Relaxed structures from a DFT study of vanadium (V, which isn't a vacancy) on Al's site in AlF3 (R-3c)

They can include metastable forms and reference structures, such as a clean host or a free molecule. Learned potentials proposed many of the starting structures, and made any amorphous part.

A periodic cell (Al37F114V, charge +1, atomic moments summing to 1 μB), relaxed in r2SCAN:
152
Lattice="0 0 -12.4844 7.326 9.8692 4.1615 12.21 -1.4099 -4.1615" pbc="T T T"
F 12.72 0.02 -15.579
Al 12.203 1.469 -14.519
F 6.311 0.337 -13.53
F 11.198 0.34 -13.545
F 8.756 1.056 -13.528
F 13.628 1.084 -13.505
F 11.762 2.848 -13.506
Al 4.886 -0.002 -12.486
Al 9.762 0.001 -12.477
Al 12.21 4.254 -12.463
F 3.417 -0.353 -11.459
F 10.193 1.413 -11.452
F 8.334 3.146 -11.456
F 5.892 3.885 -11.458
F 10.782 -1.062 -11.447
F 8.332 -0.346 -11.445
F 5.283 1.404 -11.447
F 13.22 3.167 -11.439
F 10.777 3.905 -11.431
F 15.665 3.904 -11.439
F 12.637 5.653 -11.429
F 15.673 7.392 -11.434
F 18.083 8.163 -11.401
Al 4.874 2.825 -10.413
Al 9.762 2.823 -10.408
Al 14.654 2.826 -10.4
Al 17.044 7.003 -10.35
Al 12.211 7.058 -10.396
F 2.021 0.003 -9.384
F 6.888 0.007 -9.38
F 11.797 0.001 -9.361
F 13.648 1.748 -9.356
F 3.862 1.757 -9.367
F 8.749 1.752 -9.369
F 6.304 2.493 -9.379
F 11.192 2.482 -9.364
F 4.458 4.233 -9.368
F 9.336 4.239 -9.37
F 14.216 4.223 -9.351
F 6.318 5.976 -9.376
F 11.186 5.995 -9.359
F 8.734 6.73 -9.351
F 13.639 6.708 -9.351
F 11.782 8.466 -9.362
F 16.07 5.938 -9.341
F 16.672 8.439 -9.349
Al 2.446 1.417 -8.313
Al 7.3 1.423 -8.349
Al 12.208 1.418 -8.334
Al 4.882 5.636 -8.324
Al 9.767 5.637 -8.323
Al 14.627 5.625 -8.298
F 3.453 0.333 -7.291
F 8.294 0.329 -7.307
F 13.221 0.346 -7.266
F 1.015 1.063 -7.285
F 5.882 1.079 -7.296
F 10.766 1.058 -7.295
F 2.864 2.826 -7.279
F 7.745 2.821 -7.297
F 12.618 2.816 -7.281
F 5.899 4.585 -7.284
F 10.772 4.574 -7.277
F 15.648 4.559 -7.268
F 8.339 5.308 -7.285
F 13.202 5.3 -7.268
F 15.066 7.044 -7.277
F 5.31 7.075 -7.291
F 10.18 7.058 -7.27
F 8.298 8.741 -7.259
F 13.204 8.794 -7.276
Al 9.704 0.021 -6.299
Al 7.335 4.232 -6.251
Al 0 0 -6.243
Al 4.889 0.003 -6.246
Al 12.201 4.227 -6.234
Al 9.832 8.438 -6.185
Al 14.647 8.457 -6.239
F 6.332 -0.335 -5.209
F 11.24 -0.282 -5.226
F 4.47 1.415 -5.208
F 9.357 1.402 -5.215
F 14.226 1.384 -5.194
F 6.335 3.16 -5.217
F 11.198 3.151 -5.2
F 3.889 3.901 -5.217
F 8.765 3.885 -5.209
F 13.637 3.874 -5.201
F 6.919 5.643 -5.204
F 11.791 5.639 -5.189
F 16.673 5.633 -5.206
F 8.771 7.401 -5.19
F 13.655 7.381 -5.189
F 18.521 7.397 -5.2
F 6.316 8.113 -5.219
F 11.243 8.13 -5.178
F 16.084 8.126 -5.194
Al 4.91 2.835 -4.187
Al 9.77 2.822 -4.162
Al 14.654 2.824 -4.161
Al 7.328 7.041 -4.151
Al 17.09 7.042 -4.172
Al 12.236 7.036 -4.136
F 2.864 0.02 -3.136
F 7.754 -0.007 -3.124
F 10.803 1.73 -3.134
F 5.897 1.751 -3.134
F 3.467 2.522 -3.145
F 8.35 2.465 -3.126
F 13.219 2.483 -3.109
F 5.321 4.236 -3.134
F 10.201 4.22 -3.116
F 15.079 4.226 -3.117
F 8.345 5.978 -3.121
F 13.232 5.966 -3.106
F 5.888 6.711 -3.128
F 10.787 6.707 -3.116
F 15.674 6.703 -3.118
F 7.739 8.458 -3.124
F 12.648 8.453 -3.105
F 17.516 8.457 -3.102
Al 7.326 1.401 -2.089
Al 2.493 1.457 -2.136
Al 4.883 5.633 -2.085
Al 9.775 5.636 -2.077
Al 14.663 5.634 -2.072
F 1.455 0.297 -1.085
F 3.863 1.067 -1.051
F 6.899 2.806 -1.056
F 8.76 4.555 -1.054
F 3.871 4.555 -1.046
F 13.644 4.574 -1.027
F 6.317 5.293 -1.046
F 11.203 5.314 -1.029
F 16.095 5.301 -1.038
F 9.344 7.046 -1.033
F 14.253 7.056 -1.038
F 11.205 8.805 -1.04
F 16.119 8.812 -1.027
F 8.754 9.522 -1.038
V 0 0.001 0.001
Al 7.327 4.205 -0.023
Al 9.774 8.459 -0.008
Al 14.651 8.461 0.001
F 3.441 3.158 1.038
F 7.775 5.611 1.021
F 5.909 7.376 1.02
F 10.781 7.404 1.043
F 13.226 8.122 1.045
F 8.339 8.119 1.06
Al 7.334 6.989 2.034
F 6.819 8.438 3.093

A periodic cell (Al15F48V, charge +2), relaxed in HSE06:
64
Lattice="-4.884 -8.4593 0 -9.768 0 0 -4.884 -2.8198 -8.323" pbc="T T T"
F -14.285 -9.883 -7.28
F -9.276 -9.925 -7.307
F -16.066 -8.065 -7.281
F -11.139 -8.146 -7.329
F -13.601 -7.432 -7.282
F -6.91 -5.577 -7.328
F -13.721 -3.921 -7.308
F -11.249 -3.199 -7.33
F -6.299 -3.074 -7.31
F -8.745 -7.409 -7.25
F -11.81 -5.641 -7.248
F -8.744 -3.871 -7.249
Al -14.65 -8.459 -6.241
Al -9.799 -8.351 -6.166
Al -12.098 -4.255 -6.166
Al -7.402 -4.313 -6.165
F -10.784 -9.526 -5.253
F -5.891 -4.579 -5.253
F -12.621 -2.813 -5.254
F -15.693 -9.492 -5.198
F -13.231 -8.846 -5.2
F -8.38 -8.793 -5.184
F -15.022 -7.037 -5.201
F -10.305 -6.994 -5.189
F -8.324 -5.428 -5.188
F -13.189 -5.261 -5.183
F -10.67 -4.496 -5.189
F -7.726 -2.863 -5.185
Al -14.65 -5.64 -4.163
Al -9.767 -5.64 -4.161
Al -12.208 -1.41 -4.163
Al -7.324 -1.41 -4.163
F -6.911 -8.466 -3.072
F -11.805 -8.417 -3.141
F -8.863 -6.783 -3.134
F -13.642 -6.7 -3.073
F -6.343 -6.018 -3.143
F -11.21 -5.852 -3.135
F -9.229 -4.285 -3.134
F -4.509 -4.242 -3.125
F -11.151 -2.486 -3.142
F -6.3 -2.433 -3.126
F -8.747 -1.754 -3.074
F -3.839 -1.787 -3.128
Al -12.132 -6.968 -2.158
Al -7.434 -7.024 -2.159
Al -9.733 -2.927 -2.158
Al -4.882 -2.82 -2.085
F -10.787 -7.409 -1.076
F -7.721 -5.639 -1.077
F -10.787 -3.869 -1.074
F -13.23 -8.203 -1.019
F -8.281 -8.081 -0.995
F -5.808 -7.358 -1.02
F -12.623 -5.702 -0.997
F -5.93 -3.847 -1.043
F -3.466 -3.214 -1.045
F -8.391 -3.133 -0.997
F -10.253 -1.354 -1.021
F -5.247 -1.396 -1.046
V -14.65 -8.459 -0.001
Al -12.208 -4.23 -0.001
Al -7.324 -4.23 -0.001
Al -4.881 0 -0.001

A periodic cell (Al15F48V, charge +1, net moment 1 μB), relaxed in HSE06 with forces of up to 0.13 eV/Å left:
64
Lattice="-4.884 -8.4593 0 -9.768 0 0 -4.884 -2.8198 -8.323" pbc="T T T"
F -14.269 -9.883 -7.285
F -9.271 -9.862 -7.269
F -16.071 -8.089 -7.284
F -11.162 -8.133 -7.317
F -13.616 -7.424 -7.288
F -8.743 -7.392 -7.264
F -11.803 -5.647 -7.265
F -6.91 -5.609 -7.314
F -13.682 -3.935 -7.274
F -8.756 -3.88 -7.263
F -11.232 -3.191 -7.323
F -6.325 -3.125 -7.254
Al -14.65 -8.464 -6.247
Al -9.775 -8.411 -6.209
Al -7.367 -4.276 -6.203
Al -12.148 -4.25 -6.202
F -15.683 -9.505 -5.206
F -10.786 -9.53 -5.237
F -13.23 -8.839 -5.209
F -8.36 -8.789 -5.175
F -15.034 -7.047 -5.207
F -10.24 -7.026 -5.203
F -8.328 -5.367 -5.197
F -13.197 -5.279 -5.184
F -5.891 -4.588 -5.233
F -10.72 -4.537 -5.202
F -7.738 -2.855 -5.18
F -12.623 -2.814 -5.242
Al -14.649 -5.644 -4.167
Al -9.765 -5.643 -4.167
Al -12.207 -1.414 -4.167
Al -7.323 -1.414 -4.167
F -11.792 -8.433 -3.154
F -11.17 -2.498 -3.159
F -6.908 -8.473 -3.093
F -13.639 -6.7 -3.101
F -8.81 -6.75 -3.132
F -6.334 -6.009 -3.15
F -11.202 -5.92 -3.137
F -9.29 -4.262 -3.131
F -4.497 -4.241 -3.127
F -6.3 -2.449 -3.125
F -8.743 -1.758 -3.097
F -3.848 -1.782 -3.128
Al -12.163 -7.011 -2.131
Al -7.383 -7.038 -2.132
Al -9.756 -2.877 -2.125
Al -4.88 -2.824 -2.088
F -13.204 -8.163 -1.081
F -10.774 -7.408 -1.071
F -5.848 -7.353 -1.06
F -7.726 -5.64 -1.069
F -10.787 -3.895 -1.07
F -3.46 -3.2 -1.05
F -10.257 -1.427 -1.066
F -8.298 -8.097 -1.012
F -12.62 -5.68 -1.019
F -5.915 -3.863 -1.046
F -8.368 -3.154 -1.017
F -5.262 -1.405 -1.049
Al -12.207 -4.234 -0.006
Al -7.323 -4.234 -0.005
V -9.767 -0.004 -0.004
Al -4.881 -0.004 -0.005

A periodic cell (Al15F48V, net moment 2 μB), relaxed in HSE06:
64
Lattice="-4.884 -8.4593 0 -9.768 0 0 -4.884 -2.8198 -8.323" pbc="T T T"
F -14.254 -9.875 -7.278
F -16.075 -8.095 -7.276
F -11.175 -8.126 -7.305
F -13.624 -7.408 -7.279
F -8.745 -7.359 -7.26
F -11.766 -5.666 -7.259
F -6.91 -5.617 -7.305
F -8.788 -3.895 -7.259
F -11.215 -3.178 -7.307
F -9.246 -9.81 -7.221
F -13.637 -4.006 -7.221
F -6.416 -3.105 -7.222
Al -14.65 -8.459 -6.244
Al -9.762 -8.429 -6.222
Al -12.183 -4.248 -6.222
Al -7.352 -4.242 -6.222
F -15.676 -9.505 -5.205
F -10.789 -9.528 -5.223
F -13.23 -8.827 -5.207
F -8.35 -8.767 -5.15
F -15.041 -7.047 -5.206
F -10.216 -7.033 -5.201
F -8.333 -5.332 -5.199
F -10.748 -4.552 -5.2
F -5.886 -4.582 -5.225
F -7.763 -2.85 -5.15
F -12.621 -2.808 -5.224
F -13.181 -5.3 -5.149
Al -14.65 -5.64 -4.163
Al -9.766 -5.64 -4.163
Al -12.208 -1.41 -4.163
Al -7.324 -1.41 -4.163
F -11.768 -8.429 -3.175
F -6.351 -5.979 -3.177
F -11.181 -2.512 -3.175
F -6.91 -8.471 -3.101
F -13.645 -6.697 -3.1
F -8.784 -6.727 -3.126
F -11.199 -5.947 -3.126
F -9.316 -4.246 -3.125
F -4.491 -4.233 -3.12
F -6.302 -2.453 -3.118
F -8.743 -1.752 -3.102
F -3.855 -1.774 -3.12
Al -12.179 -7.037 -2.104
Al -7.348 -7.031 -2.104
Al -9.77 -2.851 -2.104
Al -4.882 -2.82 -2.082
F -13.116 -8.174 -1.103
F -10.743 -7.384 -1.067
F -5.894 -7.274 -1.105
F -7.765 -5.614 -1.067
F -10.787 -3.92 -1.065
F -10.285 -1.47 -1.105
F -8.316 -8.102 -1.019
F -12.622 -5.662 -1.02
F -5.908 -3.871 -1.047
F -8.357 -3.153 -1.02
F -3.457 -3.184 -1.049
F -5.278 -1.404 -1.048
Al -12.208 -4.23 -0.001
Al -7.324 -4.23 -0.001
V -9.766 0 -0.001
Al -4.882 0 -0.001

A periodic cell (Al15F48V, charge -1, net moment 3 μB), relaxed in HSE06 with forces of up to 0.17 eV/Å left:
64
Lattice="-4.884 -8.4593 0 -9.768 0 0 -4.884 -2.8198 -8.323" pbc="T T T"
F -14.249 -9.877 -7.27
F -16.079 -8.099 -7.269
F -11.178 -8.13 -7.308
F -13.624 -7.404 -7.272
F -8.745 -7.306 -7.25
F -6.906 -5.617 -7.308
F -8.832 -3.921 -7.25
F -11.217 -3.176 -7.31
F -9.157 -9.75 -7.185
F -11.721 -5.692 -7.249
F -13.629 -4.112 -7.186
F -6.512 -3.057 -7.186
Al -14.65 -8.46 -6.246
Al -9.743 -8.444 -6.236
Al -12.206 -4.257 -6.235
Al -7.348 -4.218 -6.236
F -15.676 -9.501 -5.209
F -10.792 -9.536 -5.229
F -13.232 -8.828 -5.212
F -15.038 -7.048 -5.21
F -10.208 -7.038 -5.204
F -8.333 -5.322 -5.203
F -10.756 -4.557 -5.203
F -5.878 -4.581 -5.23
F -12.627 -2.801 -5.23
F -8.345 -8.729 -5.102
F -13.151 -5.322 -5.1
F -7.797 -2.865 -5.102
Al -14.65 -5.64 -4.162
Al -9.766 -5.64 -4.163
Al -12.208 -1.41 -4.163
Al -7.324 -1.41 -4.163
F -11.735 -8.414 -3.224
F -6.381 -5.957 -3.226
F -11.186 -2.55 -3.223
F -6.905 -8.478 -3.095
F -13.654 -6.698 -3.095
F -8.776 -6.722 -3.123
F -11.199 -5.957 -3.122
F -9.323 -4.241 -3.122
F -4.494 -4.231 -3.115
F -6.3 -2.451 -3.113
F -3.856 -1.777 -3.117
F -8.74 -1.743 -3.096
Al -12.184 -7.061 -2.09
Al -7.326 -7.022 -2.09
Al -9.788 -2.835 -2.09
Al -4.881 -2.819 -2.08
F -13.02 -8.222 -1.139
F -10.699 -7.358 -1.075
F -5.903 -7.167 -1.139
F -7.811 -5.587 -1.077
F -10.787 -3.973 -1.075
F -5.907 -3.875 -1.054
F -3.452 -3.18 -1.057
F -10.375 -1.53 -1.14
F -5.283 -1.402 -1.055
F -8.315 -8.103 -1.015
F -12.625 -5.662 -1.017
F -8.354 -3.15 -1.018
Al -12.208 -4.23 -0.001
Al -7.324 -4.23 -0.001
V -9.766 0 -0.001
Al -4.882 0 -0.001

A periodic cell (Al15F48V, charge +2), relaxed in DD-RSH-CAM with forces of up to 0.15 eV/Å left:
64
Lattice="-4.884 -8.4593 0 -9.768 0 0 -4.884 -2.8198 -8.323" pbc="T T T"
F -14.423 -9.882 -7.283
F -9.396 -9.921 -7.322
F -11.077 -8.039 -7.331
F -15.995 -7.947 -7.284
F -13.534 -7.553 -7.286
F -7.034 -5.577 -7.329
F -13.657 -3.819 -7.323
F -11.188 -3.306 -7.332
F -6.242 -3.18 -7.325
F -8.675 -7.516 -7.238
F -11.937 -5.649 -7.236
F -8.687 -3.756 -7.237
Al -14.65 -8.459 -6.242
Al -9.791 -8.352 -6.167
Al -12.103 -4.262 -6.168
Al -7.405 -4.305 -6.167
F -10.853 -9.426 -5.263
F -5.943 -4.689 -5.264
F -12.499 -2.803 -5.266
F -15.761 -9.372 -5.197
F -13.302 -8.966 -5.199
F -8.447 -8.898 -5.177
F -14.883 -7.038 -5.2
F -10.182 -7.002 -5.184
F -8.378 -5.317 -5.182
F -13.248 -5.15 -5.175
F -10.738 -4.598 -5.184
F -7.601 -2.867 -5.178
Al -14.65 -5.64 -4.163
Al -9.767 -5.639 -4.161
Al -12.208 -1.41 -4.163
Al -7.324 -1.41 -4.163
F -6.285 -6.128 -3.151
F -7.033 -8.476 -3.061
F -11.929 -8.412 -3.149
F -8.795 -6.681 -3.139
F -13.59 -6.59 -3.061
F -11.156 -5.962 -3.141
F -9.352 -4.278 -3.139
F -4.648 -4.241 -3.126
F -11.085 -2.38 -3.149
F -6.229 -2.314 -3.127
F -8.678 -1.855 -3.063
F -3.77 -1.908 -3.129
Al -12.129 -6.976 -2.156
Al -7.429 -7.017 -2.158
Al -9.742 -2.925 -2.157
Al -4.882 -2.82 -2.084
F -10.844 -7.523 -1.088
F -7.593 -5.631 -1.089
F -10.857 -3.762 -1.086
F -13.286 -8.098 -1.005
F -8.343 -7.973 -0.992
F -5.872 -7.46 -1.006
F -12.498 -5.702 -0.995
F -5.997 -3.727 -1.039
F -3.537 -3.332 -1.041
F -8.453 -3.24 -0.995
F -10.132 -1.358 -1.007
F -5.109 -1.398 -1.043
V -14.65 -8.459 -0.002
Al -12.208 -4.23 -0.001
Al -7.324 -4.229 -0.001
Al -4.881 0 -0.001

A periodic cell (Al15F48V, charge +1, net moment 1 μB), relaxed in DD-RSH-CAM with forces of up to 0.18 eV/Å left:
64
Lattice="-4.884 -8.4593 0 -9.768 0 0 -4.884 -2.8198 -8.323" pbc="T T T"
F -14.405 -9.882 -7.288
F -9.401 -9.859 -7.271
F -16.001 -7.971 -7.285
F -11.098 -8.023 -7.318
F -13.549 -7.542 -7.291
F -8.674 -7.498 -7.254
F -11.933 -5.652 -7.257
F -7.037 -5.607 -7.318
F -13.616 -3.819 -7.28
F -8.702 -3.769 -7.253
F -11.171 -3.3 -7.326
F -6.275 -3.233 -7.257
Al -14.65 -8.464 -6.247
Al -9.771 -8.411 -6.208
Al -12.15 -4.253 -6.203
Al -7.368 -4.27 -6.205
F -12.499 -2.807 -5.252
F -15.749 -9.387 -5.205
F -10.854 -9.424 -5.244
F -13.299 -8.956 -5.208
F -8.425 -8.896 -5.17
F -14.896 -7.047 -5.207
F -10.116 -7.029 -5.2
F -8.388 -5.255 -5.195
F -13.259 -5.165 -5.18
F -5.95 -4.701 -5.239
F -10.787 -4.643 -5.199
F -7.614 -2.857 -5.173
Al -14.649 -5.644 -4.167
Al -9.765 -5.644 -4.167
Al -12.207 -1.414 -4.167
Al -7.323 -1.414 -4.167
F -11.917 -8.43 -3.161
F -6.271 -6.122 -3.154
F -11.105 -2.391 -3.164
F -7.032 -8.48 -3.083
F -13.581 -6.587 -3.095
F -8.742 -6.644 -3.135
F -11.142 -6.032 -3.139
F -9.414 -4.259 -3.134
F -4.634 -4.241 -3.127
F -6.232 -2.331 -3.125
F -8.675 -1.863 -3.09
F -3.781 -1.901 -3.13
Al -12.162 -7.017 -2.129
Al -7.38 -7.035 -2.131
Al -9.759 -2.878 -2.126
Al -4.881 -2.824 -2.087
F -13.254 -8.055 -1.078
F -10.829 -7.52 -1.08
F -5.914 -7.469 -1.055
F -7.597 -5.636 -1.077
F -10.856 -3.79 -1.08
F -10.127 -1.43 -1.065
F -8.359 -7.988 -1.008
F -12.494 -5.681 -1.015
F -5.982 -3.744 -1.043
F -8.432 -3.264 -1.016
F -3.53 -3.317 -1.048
F -5.126 -1.406 -1.047
Al -12.207 -4.234 -0.006
Al -7.323 -4.234 -0.005
V -9.768 -0.004 -0.004
Al -4.881 -0.004 -0.006

A periodic cell (Al15F48V, net moment 2 μB), relaxed in DD-RSH-CAM with forces of up to 0.20 eV/Å left:
64
Lattice="-4.884 -8.4593 0 -9.768 0 0 -4.884 -2.8198 -8.323" pbc="T T T"
F -14.385 -9.873 -7.28
F -16.008 -7.983 -7.278
F -11.114 -8.023 -7.307
F -13.56 -7.522 -7.282
F -8.679 -7.457 -7.251
F -11.884 -5.673 -7.25
F -7.032 -5.616 -7.307
F -8.736 -3.789 -7.25
F -11.156 -3.284 -7.31
F -9.373 -9.81 -7.215
F -13.573 -3.897 -7.216
F -6.353 -3.215 -7.218
Al -14.65 -8.459 -6.243
Al -9.76 -8.427 -6.22
Al -12.182 -4.251 -6.22
Al -7.355 -4.241 -6.22
F -15.741 -9.391 -5.205
F -10.855 -9.421 -5.228
F -13.296 -8.941 -5.207
F -14.909 -7.048 -5.205
F -10.095 -7.033 -5.198
F -8.393 -5.226 -5.196
F -10.809 -4.656 -5.196
F -5.946 -4.693 -5.229
F -12.496 -2.805 -5.227
F -8.412 -8.871 -5.146
F -13.24 -5.193 -5.142
F -7.641 -2.851 -5.145
Al -14.65 -5.64 -4.163
Al -9.766 -5.64 -4.163
Al -12.208 -1.41 -4.163
Al -7.324 -1.41 -4.162
F -11.891 -8.428 -3.18
F -6.292 -6.085 -3.183
F -11.12 -2.409 -3.18
F -7.035 -8.474 -3.098
F -13.586 -6.586 -3.097
F -8.723 -6.622 -3.128
F -11.139 -6.053 -3.129
F -9.437 -4.246 -3.127
F -4.622 -4.231 -3.121
F -6.236 -2.339 -3.118
F -8.676 -1.859 -3.098
F -3.791 -1.888 -3.121
Al -12.177 -7.038 -2.105
Al -7.349 -7.028 -2.106
Al -9.771 -2.852 -2.106
Al -4.882 -2.819 -2.082
F -13.178 -8.064 -1.107
F -10.795 -7.489 -1.075
F -5.958 -7.382 -1.109
F -7.648 -5.606 -1.075
F -10.853 -3.823 -1.075
F -10.159 -1.47 -1.11
F -8.375 -7.994 -1.015
F -12.498 -5.663 -1.019
F -5.971 -3.757 -1.045
F -8.418 -3.258 -1.019
F -3.523 -3.296 -1.048
F -5.147 -1.406 -1.045
Al -12.208 -4.229 -0.001
Al -7.323 -4.23 -0.001
V -9.765 -0.001 -0.002
Al -4.882 0 -0.001

A periodic cell (Al15F48V, charge -1, net moment 3 μB), relaxed in DD-RSH-CAM:
64
Lattice="-4.884 -8.4593 0 -9.768 0 0 -4.884 -2.8198 -8.323" pbc="T T T"
F -14.383 -9.875 -7.273
F -16.011 -7.984 -7.272
F -11.111 -8.038 -7.325
F -13.56 -7.52 -7.275
F -7.018 -5.606 -7.325
F -11.171 -3.278 -7.328
F -8.678 -7.398 -7.229
F -11.833 -5.705 -7.226
F -8.789 -3.817 -7.227
F -9.257 -9.753 -7.148
F -13.582 -4.024 -7.148
F -6.459 -3.144 -7.149
Al -14.65 -8.459 -6.245
Al -9.75 -8.434 -6.221
Al -12.194 -4.256 -6.221
Al -7.354 -4.228 -6.221
F -15.744 -9.384 -5.21
F -10.86 -9.435 -5.233
F -13.3 -8.946 -5.214
F -14.901 -7.047 -5.213
F -10.122 -7.031 -5.2
F -8.382 -5.251 -5.198
F -5.931 -4.691 -5.234
F -10.793 -4.634 -5.199
F -12.504 -2.792 -5.235
F -8.412 -8.82 -5.084
F -13.196 -5.218 -5.082
F -7.687 -2.877 -5.083
Al -14.65 -5.64 -4.163
Al -9.766 -5.64 -4.163
Al -12.208 -1.41 -4.163
Al -7.324 -1.41 -4.163
F -11.845 -8.402 -3.242
F -6.335 -6.061 -3.244
F -11.119 -2.459 -3.241
F -7.028 -8.487 -3.09
F -13.6 -6.588 -3.091
F -8.739 -6.645 -3.126
F -11.15 -6.028 -3.127
F -9.41 -4.248 -3.126
F -4.631 -4.232 -3.112
F -6.232 -2.333 -3.112
F -3.788 -1.895 -3.115
F -8.671 -1.844 -3.092
Al -12.178 -7.051 -2.105
Al -7.338 -7.023 -2.104
Al -9.781 -2.845 -2.104
Al -4.882 -2.82 -2.081
F -13.073 -8.135 -1.176
F -5.949 -7.255 -1.177
F -10.274 -1.526 -1.178
F -10.743 -7.462 -1.098
F -7.698 -5.574 -1.099
F -10.854 -3.881 -1.097
F -5.972 -3.759 -1.05
F -3.521 -3.295 -1.053
F -5.148 -1.404 -1.053
F -8.36 -8.002 -0.997
F -12.514 -5.673 -1
F -8.42 -3.241 -1
Al -12.208 -4.23 -0.001
Al -7.324 -4.23 -0.001
V -9.766 0 -0.001
Al -4.882 0 -0.001
